| compound | symmetry | system | functional | remark | result | measured |
|---|---|---|---|---|---|---|
| AgBi2TaO4(TeO3)2 | P-1 | (100) surface | r2SCAN meta-GGA | - | surface energy 0.41 J/m2 | - |
| tetragonal magnesium telluride (MgTe) | P4₂/mnm | - | r²SCAN+rVV10 | - | density 3.63 g/cm³; energy above competing phases 38 meV/atom; cohesive energy 3.15 eV/atom | MgTe (phase not stated): density = 3.86 g/cm³ (hexagonal), cohesive energy = 2.86 eV per atom (heats of formation) |
| rhombohedral Ga₃PtTe | R3̄m | (0001) surface | r²SCAN+D4 | - | surface energy 0.13 J/m2 | - |
| CdAl2S4 | P-3m1 | - | r²SCAN+rVV10 | - | energy of formation -1.07 eV/atom | - |
| trigonal Zr₆Hf₂N | P3̄m1 | (011̄3) surface | r2SCAN meta-GGA | - | surface energy 1.77 J/m2 | - |
| spinel Ni₂LiO₄ | - | - | r2SCAN meta-GGA | - | volume 9.2 Å³/atom | - |
| NaYZr2N4 | R-3m | - | GGA-PBEsol | - | net moment 0.00 μB/atom | - |
| Mn2Co3Sb2 | R3m | - | r2SCAN meta-GGA | - | net moment 1.29 μB/atom | Co1.5MnSb (alloy, L2_1/C1_b): saturation moment per atom = 1.4 μB |
| hexagonal TaHfYB₆ | P6̄m2 | (213̄1) surface | r2SCAN meta-GGA | - | surface energy 2.76 J/m2 | - |
| monoclinic Re₅In₃Tl₂O₂₀ | C2/c | - | r2SCAN meta-GGA | - | calculated least direct gap 2.21 eV | - |
| orthorhombic Ag₂SrGeS₄ | I222 | - | r2SCAN meta-GGA | - | density 4.62 g/cm³; energy above competing phases -25 meV/atom; cohesive energy 3.78 eV/atom | Ag2SrGeS4 (tetragonal, I-42m): density = 4.688 g/cm³ (calculated from X-ray cell) |
| triclinic TeSe₃O | P1 | - | r²SCAN+rVV10 | - | volume 25.6 Å³/atom | - |
| rhombohedral NbSn₂LuO₆ | R3 | - | r2SCAN meta-GGA | - | net moment 0.00 μB/atom | - |
| YCdAsSe | P-3 | (0001) surface | r²SCAN+rVV10 | - | ionization energy 6.14 eV | - |
| monoclinic BaRuS₂O₈ | C2/m | - | HSEsol | - | calculated band gap 3.52 eV | - |
| orthorhombic CoWB₃ | Cmcm | (150) surface, non-spin-polarized | r2SCAN meta-GGA | - | surface energy 1.66 J/m2 | - |
| hexagonal niobium disilicide | - | Oᵢ defect | r2SCAN meta-GGA | - | change of the cell's net moment with one O atom added 0.00 μB | - |
| tetragonal Ac₂SiSe | I4₁/amd | - | r2SCAN meta-GGA | - | shear modulus 35 GPa; Young's modulus 87 GPa | - |
| orthorhombic InNi₃Zr₃Sb₂ | Imm2 | - | r2SCAN meta-GGA | - | density 7.85 g/cm³; energy above competing phases -7 meV/atom; cohesive energy 5.01 eV/atom; states at Fermi level 0.32 per eV per atom | - |
| cubic Ni₃Sm₃Sb₄ | I4̄3d | (110) surface | r2SCAN meta-GGA | on (110), nearest to Ni | barrier to splitting adsorbed NH3 in r2SCAN 1.09 eV; transition-state energy for splitting NH3 in r2SCAN 0 eV | - |
| monoclinic hydrogen trititanate (Ti₃O₅(OH)₂) | Cm | (110) surface | r2SCAN meta-GGA | - | surface energy 0.64 J/m2 | - |
| orthorhombic Cr₃B₂O₆ | Pnnm | - | HSE06 hybrid DFT | - | volume 10.2 Å³/atom | - |
| cubic Al₂AgNi | Fm3̄m | - | r2SCAN meta-GGA | - | net moment 0.00 μB/atom | - |
| orthorhombic HfCuKS₃ | Cmcm | - | r²SCAN+rVV10 | - | density 5.01 g/cm³; energy above competing phases -91 meV/atom; cohesive energy 4.98 eV/atom | - |
| trigonal Ac₄O₅Te | P3̄m1 | - | r2SCAN meta-GGA | - | shear modulus 39 GPa; Young's modulus 104 GPa | - |
| tetragonal In₂Rh₂Cs | P4/nmm | - | r²SCAN+rVV10 | - | bulk modulus 23 GPa | - |
| orthorhombic beryllium silicon nitride | Pna2₁ | - | r2SCAN meta-GGA | - | volume 8.3 Å³/atom | volume = 8.36 Å³/atom (diffraction) |
| rhombohedral GaZn₇Mg₆Te₇Se₇ | R3 | (112̄0) surface | r2SCAN meta-GGA | - | surface energy 0.51 J/m2 | - |
| tetragonal Ni₂TiSi₂ | I4/mmm | (116) surface | r2SCAN meta-GGA | - | work function 4.49 eV | - |
| YIrTe4 | Pnma | (301) surface | r²SCAN+rVV10 | - | surface energy 0.63 J/m2 | - |
| trigonal Rh₃Ni₆Sb₇Te₅ | P31m | - | r2SCAN meta-GGA | - | density 8.07 g/cm³; energy above competing phases 53 meV/atom; cohesive energy 3.80 eV/atom; states at Fermi level 0.39 per eV per atom | - |
| tetragonal MgBa₂Ge₂O₇ | P4̄2₁m | - | r²SCAN+rVV10 | - | volume 16.1 Å³/atom | - |